First-principles data

Formula & Space group & Case & Functional & Remark & Result & experiment \\
\hline
Cs$_{2}$FeBrF$_{6}$ & I4/mmm, #139 & NSP calculation & DFT (r2SCAN) & doubtful: the cells may differ in a second way, such as a distortion that only some of them made, so their differences needn't come from the stated change & V/N 19.0 A^3/atom & - \\
K$_{2}$PdZn$_{2}$Cl$_{8}$ (potassium palladium zinc chloride) & C2/m, #12 & - & DFT (r2SCAN) & doubtful: it relaxed to a cell whose proportions differ from the given one's by over 8% & average electron effective mass 2.78 m₀ & - \\
B7As3Sb4 & R3 & - & vdW-DF-cx & - & computed band gap 1.05 eV & - \\
BaMn4InO7 & F-43m & - & DFT-PBEsol & - & electronic DOS in a window of about ±0.4 eV centered on the Fermi energy 0.322 states/eV per atom; spin polarization near E$_{F}$ 86.06 %; max. atomic spin moment m$_{s}$ 3.288 μB & - \\
LuNi$_{6}$Se$_{8}$ (lutetium nickel selenide) & Fm$\bar{3}$m, #225 & - & DFT (r2SCAN) & - & ΔH$_{f}$ -0.37 eV/atom & - \\
Ti6CoAg & I4/mmm & - & DFT-PBEsol & - & C33 152.8 GPa; C44 77.47 GPa; isotropic Poisson ratio (VRH) 0.332; v$_{L}$ (polycrystal) 5.781 km s⁻¹; transverse elastic wave velocity in the polycrystal 2.899 km s⁻¹; Debye temperature from elastic constants 388.4 K & - \\
Ag2GeSiTe4 & Ama2 & - & DFT (r2SCAN) & - & relative energy vs. Fmm2 ordering 35.53 meV/atom & - \\
MnRh2Pt6 & C2/m & - & HISS & not the ground state & computed band gap 0.00 eV & - \\
Mn5Fe2Co3 & P4/mmm & -2% biaxial strain in the (100) plane & DFT-PBEsol & - & unit cell dimension c 13.72 Å; ρ 8.706 g/cc; mean nearest-neighbour distance 2.403 Å; shortest Fe–neighbor distance in the first coordination shell 2.394 Å; largest Fe–ligand distance in the first coordination shell 2.399 Å; lattice strain Δd/d$_{0}$ of the (100) planes 2.546 % & - \\
In$_{2}$HfSiO$_{7}$ & Cm, #8 & - & hybrid DFT (HSE06) & - & computed E$_{g}$^dir 4.494 eV & - \\
WGe$_{2}$ (tungsten germanide) & I4/mmm, #139 & -1.2% isotropic strain within the (110) plane & MACE-MPA-0 (machine-learned potential) & - & E$_{strain}$ 6.545 meV/atom; avg. in-plane stress (+ = tension) -5.852 GPa & - \\
Ag-Cu-Al compound Ag$_{2}$CuAl$_{3}$ & P4/mmm, #123 & at the lattice parameters of Rh$_{2}$CuAl$_{3}$ & DFT (r2SCAN) & - & mean nearest-neighbour distance 2.550 Å; mean distance d$_{avg}$ of the 8 nearest atoms from the Ag site 2.625 Å & - \\
La8Al2Sb2SeS3 & C2/m & - & DFT (r2SCAN) & - & ΔH$_{f}$ -1.58 eV/atom & - \\
Co-Ru-Ni compound CoRu$_{2}$Ni$_{2}$ & I4mm, #107 & - & PET-OMat-S (machine-learned potential) & - & K$_{0}$ 209 GPa & - \\
Pb3STeSe & C2/m & +2.4% biaxial strain in the (100) plane & DFT (r2SCAN) & - & V/N 30.9 A^3/atom & - \\
Sr2FeCrSe6 & Fm-3m & at 4 GPa & DFT-PBEsol & - & V/N 21.6 A^3/atom & - \\
SrNb$_{2}$O$_{6}$ (strontium niobium oxide) & P$\bar{3}$1m, #162 & under an applied pressure of 7.5 GPa & DFT-PBEsol & - & computed band gap 3.74 eV & SrNb2O6 (P21/c) at ambient pressure: band gap = 4.18 eV (powder, UV-vis diffuse reflectance absorption edge) \\
Ni$_{12}$AlP$_{3}$ (nickel aluminum phosphide) & P4/mmm, #123 & (100) biaxial strain, ε$_{∥}$ = +1.6%, ε$_{⊥}$ = 0 & HISS & - & computed band gap 0.00 eV & - \\
CH$_{6}$N$_{3}$O$_{4}$Re & P$\bar{1}$, #2 & under an applied pressure of 6 GPa & r2SCAN+D3(BJ) & - & 50th-percentile optical transition energy 8.100 eV & - \\
Ag3AsO3 & R3c & +1.5% biaxial strain in the (0001) plane & DFT (r2SCAN) & - & V/N 14.4 A^3/atom & - \\
Pb$_{4}$HgSTe$_{4}$ & I4mm, #107 & - & PET-OMat-S (machine-learned potential) & without LO-TO splitting & highest phonon wavenumber at q = 0 (without LO–TO splitting) 185 cm^-1 & - \\
W-Pt compound WPt$_{5}$ & P4/mmm, #123 & - & DFT (r2SCAN) & - & ΔH$_{f}$ -0.15 eV/atom & - \\
Cs$_{2}$Ag$_{2}$ZrSe$_{4}$ (cesium silver zirconium selenide) & C222, #21 & - & DFT-PBEsol & - & G$_{VRH}$ 14.21 GPa; Young's modulus (Voigt–Reuss–Hill average) 35.77 GPa; isotropic Poisson ratio (VRH) 0.258; v$_{L}$ (polycrystal) 2.849 km s⁻¹; transverse elastic wave velocity in the polycrystal 1.627 km s⁻¹ & - \\
Nb-Mo-Cu-Al compound NbMoCu$_{3}$Al$_{3}$ & Pmm2, #25 & - & DFT (r2SCAN) & - & V/N 14.2 A^3/atom & - \\
LaVS4 & I41/a & - & SevenNet-0 (machine-learned potential) & - & C44 13.56 GPa; isotropic Poisson ratio (VRH) 0.365; v$_{L}$ (polycrystal) 4.217 km s⁻¹; transverse elastic wave velocity in the polycrystal 1.943 km s⁻¹; Debye temperature from elastic constants 226.6 K & - \\
HgGa$_{2}$SSe$_{3}$ & P1, #1 & - & TASK & - & computed E$_{g}$^dir 2.202 eV & - \\
cubic perovskite SrTiO$_{3}$ & - & shear strain of +3% between the [001] and [110] directions & PET-OMAD-S+D3(BJ) (machine-learned potential) & - & E$_{strain}$ 3.759 meV/atom; τ$_{shear}$ 3.474 GPa & - \\
PuGe$_{3}$ (plutonium germanide) & P4/mmm, #123 & - & MACE-MPA-0 (machine-learned potential) & - & V/N 19.5 A^3/atom & - \\
Fe5Si7 & I4mm & -1% biaxial strain in the (001) plane & TASK & - & magnetic moment per atom 0.45 Bohr magnetons per atom & - \\
VSn$_{2}$SSe$_{5}$ & P3m1, #156 & at the lattice parameters of TaSn$_{2}$SSe$_{5}$ & PBEsol+DMFT & - & largest local d moment surviving at long times in the paramagnet 1.177 μB; instantaneous d-shell moment (maximum over sites) 2.048 μB; quasiparticle mass enhancement 2.058 & - \\
C$_{5}$H$_{5}$FBrN & P2$_{1}$/m, #11 & - & r2SCAN+D4 & - & V/N 12.2 A^3/atom & - \\
Sc-Ir-Cd compound ScIr$_{2}$Cd & Fm$\bar{3}$m, #225 & - & optB86b-vdW & - & K$_{0}$ 179 GPa & - \\